ullmannite-type IrBiSe: calculated and measured properties

### Lattice constant a
| source | value | notes |
|---|---|---|
| HSE06 | 6.303 Å | calculated |
| r²SCAN | 6.345 Å | calculated |
| experiment | 6.29 Å | - |

### Density
| source | value | notes |
|---|---|---|
| HSE06+D3 | 13.26 g/cm³ | calculated |
| r2SCAN+rVV10 | 12.64 g/cm³ | calculated |
| r2SCAN+D4 | 12.62 g/cm³ | calculated |
| GGA-PBE | 12.24 g/cm³ | calculated |
| HSE06 | 12.73 g/cm³ | calculated |
| r²SCAN | 12.49 g/cm³ | calculated |
| experiment | 12.82 g/cm³ | pyrite type, 298 K, ordered, X-ray density |